First-principles data

CuPt-ordered InGaAs2 [R3m] | rSCAN | volume 25.6 Å³ per atom
SnO (tin oxide), sheet | LDA | calculated band gap 2.97 eV
cubic GeTe [Fm-3m] | PBEsol | density 6.463 g/cm³ | mean distance to the nearest neighbour 2.952 Å | lattice constant a 5.904 Å | mean distance from the Te site to its 6 nearest neighbours 2.952 Å; vs experiment: density = 6.16 g/cm³ (cubic, 298 K), a = 6.02 Å (diffraction)
Y4InN5 (yttrium indium nitride) [R-3m, #166] | PET-OMat-S (machine-learned potential) (remark: without LO-TO splitting) | highest zone-center phonon 551 cm⁻¹
W2MoN3 (tungsten molybdenum nitride) [P-6m2, #187], -1% [1-100] uniaxial strain | PBEsol | volume 10.0 Å³ per atom
Pt2Si (platinum silicide) [I4/mmm, #139], +2.4% (110) biaxial strain | PBEsol (remark: without LO-TO splitting) | highest zone-center phonon 316 cm⁻¹
In4LiF5 [R-3m] | WC | formation energy -1.81 eV per atom
Mn-Co compound MnCo3 [Cmmm, #65] | r2SCAN | magnetic moment 2.22 μB per atom; vs experiment: Co0.75Mn0.25 (alloy, Fm-3m): saturation moment per atom = 0.5 μB (magnetisation)
HfS2 (hafnium sulfide), sheet, +4% uniaxial strain along the shortest lattice vector, other dimensions fixed | PBEsol | electron affinity 5.10 eV
Fe-Co-Pt compound FeCo2Pt [Cm, #8] | PBE | lattice constant a 8.949 Å | lattice constant b 5.279 Å | lattice constant c 6.356 Å | density 12.24 g/cm³ | mean distance to the nearest neighbour 2.537 Å | β of the conventional cell 91.56 °
MnNbP2 (manganese niobium phosphide) [P-3m1, #164] | PBE | magnetic moment 0.49 μB per atom
ScNbO4 (scandium niobium oxide) [P-4m2, #115] | HSE06 | calculated band gap 3.33 eV; vs experiment: ScNbO4 (monoclinic wolframite-type, P2/c): band gap = 4.8 eV (powder, UV-vis diffuse reflectance)